Computed values

InSbSeTe2 (space group R3m), sheet, 1 layer by DFT-LDA => formation energy from the elements -0.2 eV atom⁻¹
ordered TaTe1.5S0.5 (space group P3m1, No. 156) by PET-OMat-S (machine-learned potential) (remark: doubtful: it includes the strain energy of another functional's geometry) => formation energy from the elements -0.5 eV atom⁻¹
InGaTe5 (space group I-4) by PET-OMat-S (machine-learned potential) => formation energy from the elements -0.2 eV atom⁻¹
SnSi2 (space group Cm, No. 8) by r2SCAN meta-GGA => formation energy from the elements 0.1 eV atom⁻¹
ordered Sn0.25Si0.25Ge0.5 (space group C2/m, No. 12) by DFT-LDA (remark: doubtful: it includes the strain energy of another functional's geometry) => formation energy from the elements 0.1 eV atom⁻¹
tantalum(IV) selenide (space group P6_3/mmc, No. 194), freestanding sheet, 1-layer-thick film by PBE+D3(BJ) => formation energy from the elements -0.7 eV atom⁻¹
Ta2MoO8, sheet by DFT (PBE) => formation energy from the elements -2.3 eV atom⁻¹
MnFeNi (space group P3m1, No. 156) by DFT (PBE) (remark: doubtful: it includes the strain energy of another functional's geometry) => formation energy from the elements 0.1 eV atom⁻¹
BeZn2S2Se (space group P3m1) by r2SCAN meta-GGA => formation energy from the elements -0.9 eV atom⁻¹
ZrTaC2 (space group R-3m, No. 166) by DFT (PBEsol) => formation energy from the elements -0.9 eV atom⁻¹
TiGeSi2C2Sn2 (space group P3m1, No. 156) by SevenNet-l3i5 (machine-learned potential) => formation energy from the elements 0.5 eV atom⁻¹
SrZrO3 (space group Imma) by DFT (PBE) (remark: doubtful) => formation energy from the elements -3.3 eV atom⁻¹; vs observed: SrZrO3 (orthorhombic perovskite, Pnma): formation enthalpy -1768 kJ/mol (powder, 298.15 K, emf third-law analysis combined with binary oxide data)
molybdenum diphosphide (space group C2/m, No. 12) by optB88-vdW (remark: doubtful: it includes the strain energy of another functional's geometry) => formation energy from the elements -0.5 eV atom⁻¹
InGaSe2 (space group R3m) by DFT-LDA (remark: doubtful: it includes the strain energy of another functional's geometry) => formation energy from the elements -0.5 eV atom⁻¹
YGe2TaO8 (space group I-4) by DFT-LDA => formation energy from the elements -2.8 eV atom⁻¹
ordered Ba0.5Sr0.5Hf0.5Ti0.5O3 (space group Pmmm, No. 47) by DFT (PBEsol) (remark: doubtful: it includes the strain energy of another functional's geometry) => formation energy from the elements -3.3 eV atom⁻¹
ordered In0.6Al0.2Ga0.2N (space group Cm, No. 8) by PET-OMAD-S (machine-learned potential) => formation energy from the elements -0.4 eV atom⁻¹
ordered Sn0.125Si0.375Ge0.5 (space group P-43m, No. 215) by DFT-LDA => formation energy from the elements 0.1 eV atom⁻¹
GST-124 (space group R3m, No. 160), freestanding sheet, 1-layer-thick film by r2SCAN+rVV10 (remark: doubtful: it includes the strain energy of another functional's geometry) => formation energy from the elements -0.1 eV atom⁻¹
ordered Hf0.5Zr0.5SnSe4 (space group C2, No. 5) by DFT (PBEsol) => formation energy from the elements -0.6 eV atom⁻¹
CsKNO8I (space group I-4m2, No. 119) by DFT (PBE) (remark: doubtful) => formation energy from the elements -0.3 eV atom⁻¹
ordered In0.75Ga0.25Sb0.5P0.5 (space group Amm2, No. 38) by MACE-MPA-0 (machine-learned potential) => formation energy from the elements -0.2 eV atom⁻¹
MgGeTi2O6 (space group R3, No. 146) by MACE-MPA-0 (machine-learned potential) => formation energy from the elements -2.7 eV atom⁻¹
CaCdBi4O12 (space group Pm, No. 6) by MACE-MPA-0 (machine-learned potential) => formation energy from the elements -1.2 eV atom⁻¹
PtCuAl2 (space group P4/mmm) by DFT (PBEsol) => formation energy from the elements -0.6 eV atom⁻¹
Ta2AsPO10 (space group C2, No. 5) by DFT (PBE) => formation energy from the elements -2.2 eV atom⁻¹
Rh2CdPb2Ge (space group Fmm2, No. 42) by SCAN (remark: doubtful: it includes the strain energy of another functional's geometry) => formation energy from the elements -0.1 eV atom⁻¹
ordered Hf0.5Ti0.5NbO4 (space group Cmm2, No. 35) by SevenNet-l3i5 (machine-learned potential) => formation energy from the elements -2.8 eV atom⁻¹
Se2SiO6 (space group P2_1/c, No. 14) by rSCAN (remark: doubtful: it includes the strain energy of another functional's geometry) => formation energy from the elements -1.5 eV atom⁻¹
PtGe4 (space group P4/nbm, No. 125) by DFT (PBE) (remark: doubtful: it includes the strain energy of another functional's geometry) => formation energy from the elements -0.1 eV atom⁻¹
ordered NiGe0.25Si0.75 (space group Pm, No. 6) by DFT-LDA => formation energy from the elements -0.5 eV atom⁻¹
ordered Mg0.25Zn0.75Se (space group P-43m, No. 215) by PET-MAD-S 1.6 (machine-learned potential) => formation energy from the elements -1.0 eV atom⁻¹